Calculated properties

trigonal ordered In0.75Al0.25N (P3m1, No. 156)
functional: GLLB-SC
theoretical minimum direct energy gap: 0.994 eV

BP (P63/mmc)
functional: DFT-PBE
remark: doubtful: the gap is so narrow that the bands may be crossed or inverted
theoretical minimum direct energy gap: 0.178 eV
expt.: BP (F-43m): smallest direct gap = 4.25 eV (film, photo- and electroreflectance)

monoclinic ordered W0.5Mo0.5O3 (P2_1, No. 4), biaxial ε∥ = +2%, (001) plane
functional: DFT-PBE
theoretical minimum direct energy gap: 1.288 eV

PbTi2SnO6 (P4/mmm)
functional: DFT-PBE
theoretical minimum direct energy gap: 1.313 eV

HfSiC2 (P63mc), at 7.5 GPa
functional: DFT-PBEsol
theoretical minimum direct energy gap: 0.962 eV

wurtzite BN, uniaxial [1-100] strain of -1%
functional: HSE06@PBE
theoretical minimum direct energy gap: 10.14 eV
expt.: BN (hexagonal layered, P63/mmc): smallest direct gap = 6.36 eV (film, 300 K, photocurrent excitation spectroscopy)

tetragonal Pb2CO3Br2 (P4/mbm, No. 127), at 5 GPa
functional: HSE06@PBE
theoretical minimum direct energy gap: 3.676 eV

hexagonal RbCa4AsO3 (P-6m2, No. 187), with the lattice vectors of KCa4AsO3
functional: RPBE
theoretical minimum direct energy gap: 1.865 eV

monoclinic ordered Ge0.5Si0.5O2 (P2_1, No. 4)
functional: HSE06@PBE
theoretical minimum direct energy gap: 6.258 eV

orthorhombic ordered Sn0.5Ge0.5O (Pmn2_1, No. 31)
functional: DFT (LDA)
theoretical minimum direct energy gap: 2.058 eV

monoclinic GaSe (C2/m, No. 12)
functional: HSE06@PBE
theoretical minimum direct energy gap: 2.185 eV
expt.: GaSe (P-6m2): smallest direct gap = 2.13 eV (10 K, quoted from Cingolani 1988)

cubic ordered MgSe0.75S0.25 (Pm-3m, No. 221)
functional: DFT-PBE
theoretical minimum direct energy gap: 1.898 eV

In3GaSe3S (P3m1), +1% biaxial strain in the (0001) plane
functional: PBE0@PBE
theoretical minimum direct energy gap: 1.492 eV

cubic RbO4I (F-43m, No. 216)
functional: DFT-PBEsol
theoretical minimum direct energy gap: 2.031 eV

K2NiF4-type Sr2ZrO4, biaxial ε∥ = +1.6%, (001) plane
functional: DFT-PBE
theoretical minimum direct energy gap: 3.247 eV

tetragonal SrPbZr2O6 (P4/mmm, No. 123)
functional: PW91
theoretical minimum direct energy gap: 3.169 eV